DFT results

r2SCAN meta-GGA run on K3VO8 (space group I-42m, no. 121) finished: cell length a = 6.703 Å, c-axis lattice parameter = 7.592 Å [measured: a = 6.686, c = 7.708 Å (powder diffraction)]
r2SCAN meta-GGA run on Ta3MnRu2 (space group P4/mmm) finished: cell length a = 3.058 Å, c-axis lattice parameter = 9.755 Å, ρ_calc = 14.56 g/cm3, avg. NN distance rNN = 2.681 Å, shortest interatomic distance = 2.643 Å